First-principles data

SevenNet-l3i5 (machine-learned potential) run on NbMoNi6 (P-3m1), 2 + 2 superlattice finished: bulk modulus K = 210 GPa
HSE12 run on NbIrSi (Pnma) finished: cell volume per atom = 14.6 Å³/atom [measured: volume = 14.76 Å³/atom (diffraction)]